Computed values

Calculations on molybdenum oxytetrachloride (space group P-1) with r2SCAN+D4 yield a volume of 24 Å³/atom.

With r2SCAN meta-GGA, we obtain for LiOs2Rh2 (space group R-3m) a volume of 14 Å³/atom.

Calculations on CdMo6S8 (space group R-3) with r2SCAN meta-GGA yield a volume of 18 Å³/atom.

Calculations on MgHF (space group C2/m) with HSE06 hybrid DFT yield a volume of 15 Å³/atom.

With r2SCAN meta-GGA, we obtain for CuGe2P3 (space group Imm2) a volume of 19 Å³/atom.

With r2SCAN meta-GGA, we obtain for GdIrBeH2 (space group P63/mmc) a volume of 12 Å³/atom.

Calculations on MgAuGe (space group F-43m) with GGA-PBE yield a volume of 21 Å³/atom.

In experiments on AgI (P6mm), the volume is 34.45 Å³/atom (diffraction). Calculations on AgI (space group Cmcm) with r2SCAN+rVV10 yield a volume of 30 Å³/atom.